Q: What does r²SCAN give for Sc3Al2GaN6 (#25) (in the Sc3Al2InN6 lattice)?
A: The mean NN distance is 2.136 Å and the average distance from the Ga site to its 6 nearest neighbors is 2.198 Å.

Q: What does PBE0@PBE give for LuTaO4 (#115) (at 4.5 GPa)?
A: The calculated bandgap is 5.21 eV.

Task: estimate the r2SCAN+D3(BJ) result for 1T-TiSe2 (#164) (at 1.5 GPa).
Answer: N(E) within ~0.2 eV of EF 0.242 states/eV per atom and Fermi velocity averaged over the Fermi surface 3.455 10⁵ m/s

Task: estimate the HSE06@PBE result for a 2D slab of ordered MgI1.25Br0.75 (ε_biax = +1.5% in plane).
Answer: calculated bandgap 4.72 eV

Task: estimate the BLYP result for SrMn2As2 (#164) (+1.6% equibiaxial strain in (0001)).
Answer: magnetization M 0.00 μB per atom

Task: estimate the PET-OMAD-S (machine-learned potential) result for ordered Si0.5Ge0.2Sn0.3 (#160).
Answer: bulk elastic modulus 63 GPa

Q: What does GGA-PBEsol give for HfZr2TiO8 (#82) (+1% axial strain in the [001] direction)?
A: The calculated bandgap is 3.38 eV.

Q: What does WC give for PbSrTi2O6 (#99) (+1.5% axial strain in the [110] direction)?
A: The hole effective mass (harmonic mean over directions) is 1.481 m_e, the energy relative to the unstrained structure is 2.166 meV/atom and the uniaxial normal stress (compression negative) is 3.853 GPa.

Task: estimate the HSE06@PBE result for B1 LiH (-2% axial strain in the [111] direction).
Answer: calculated bandgap 3.97 eV

Q: What does WC give for VNb2TaO8 (#6)?
A: The N(E) within ~0.4 eV of EF is 0.478 states/eV per atom, the spin polarisation near the Fermi level is 33.63 % and the highest spin magnetic moment among all atomic sites is 1.764 Bohr magnetons.

Task: estimate the HSE result for Mg2SnSiO6 (#146).
Answer: calculated bandgap 5.11 eV

In the lab, ZrO2 (phase not stated) shows a band gap of 5.8 eV (indirect).
Task: estimate the GW (G0W0@PBE) result for anatase-type ZrO2.
Answer: calculated bandgap 5.71 eV

Q: What does GGA-PBE give for PbZnSSe (#156) (at 2 GPa)?
A: The atomic volume is 27.7 Å³ per atom.

Q: What does GGA-PBE give for SrPbCd4O6 (#65) (remark: doubtful: the gap is so narrow that the bands may be inverted)?
A: The hole effective mass (harmonic mean over directions) is 0.778 m_e.

Task: estimate the MACE-MPA-0 (machine-learned potential) result for GeCSi2O8 (#5).
Answer: Voigt–Reuss–Hill shear modulus 41.55 GPa and modulus of elasticity (Hill average) 88.30 GPa

Task: estimate the GW (G0W0@PBE) result for YGaN2 (P-4m2) (on the lattice of InGaN2).
Answer: calculated minimum direct energy gap 2.740 eV

Q: What does GGA-PBEsol give for Pb2Cd3S4Se (#44)?
A: The calculated minimum direct energy gap is 1.092 eV.

In experiments on unstrained CaS (NaCl type, Fm-3m), the smallest direct gap is 5.34 eV (single crystal, 2 K, direct gap at X point).
Task: estimate the B3PW91 result for oldhamite (CaS) (under +4.5% shear between [110] and [001]).
Answer: calculated minimum direct energy gap 5.053 eV

Q: What does GGA-PBE give for Mo2CoNiSi2 (#166) (remark: doubtful: it includes the strain energy of another functional's geometry)?
A: The formation energy is 0.10 eV/atom.

Q: What does GGA-PBE give for CoFePt2Ni4 (#47) (-0.8% equibiaxial strain in (001))?
A: The N(E) within ~0.2 eV of EF is 1.186 states/eV per atom, the spin polarisation near the Fermi level is -64.90 % and the highest spin magnetic moment among all atomic sites is 2.905 Bohr magnetons.

Task: estimate the r²SCAN result for antiperovskite Y3InC (+1.2% equibiaxial strain in (110)).
Answer: calculated bandgap 0.00 eV

As measured, MoNi3 (Pmmn) has a volume of 11.90 Å³/atom (diffraction).
Task: estimate the EAM (force field) result for MoNi3 (#59) (remark: doubtful: it relaxed to a cell whose proportions differ from the given one's by over 8%).
Answer: atomic volume 12.0 Å³ per atom

Q: What does GGA-PBEsol give for MoNi (P-6m2) (remark: without LO-TO splitting)?
A: The highest phonon wavenumber at q = 0 (without LO–TO splitting) is 262 cm^-1.

Q: What does GGA-PBEsol give for ordered Sn0.25Si0.25Ge0.5 (#160) (remark: doubtful: it includes the strain energy of another functional's geometry)?
A: The formation energy is 0.08 eV/atom.